| Compound | Symmetry | System | Functional | Remark | Result | experimental value |
|---|---|---|---|---|---|---|
| BiTlSSe | No. 160 | Pt_Tl, 1/7 substitution | AM05 | - | computed largest spacing between adjacent energy levels near the Fermi level 0.440 eV; computed energy gap between occupied and unoccupied states 0.000 eV | undoped BiTlSSe (trigonal layered, hexagonal setting, S/Se disordered, R-3m): band gap 0.03 eV (2 K, infrared magneto-transmission) |
| Al2Fe3Si | No. 194 | neutral V_Al, pure-element reservoirs, 36-atom supercell | DFT-PBEsol | - | E_form 3.2 eV | - |
| anticotunnite lithium oxide | - | Rb at the Li position (3-fold site), 1 of 32 replaced | DFT-PBEsol | doubtful: the cell isn't fully relaxed | computed largest spacing between adjacent energy levels near the Fermi level 4.667 eV; computed energy gap between occupied and unoccupied states 4.667 eV | undoped Li2O (Fm-3m): band gap 8.0 eV (single crystal) |
| Au3NiLa2Ge4 | No. 115 | neutral V_Ge (site 1 of 3), periodic cell with 30 atoms | DFT-r2SCAN | - | N(E) within ~0.4 eV of E_F 0.490 states/eV per atom | - |